Formula, Symmetry, Method, Result, experiment
Ca2NBr, R3m, PET-OMat-S (machine-learned potential), V/N 20.9 Å3/atom, -
CuAuCdGeS3Te, P1, r²SCAN, mean separation ⟨d⟩ between gold and its 4 closest neighbors 2.684 Å, -
Mg6SeS5, P-62m, PET-OMAD-S (machine-learned potential), V/N 18.0 Å3/atom, -
Li6NBr3, P-3m1, HSE, V/N 16.2 Å3/atom, Li6NBr3 (Fm-3m): volume = 17.59 Å³/atom (diffraction)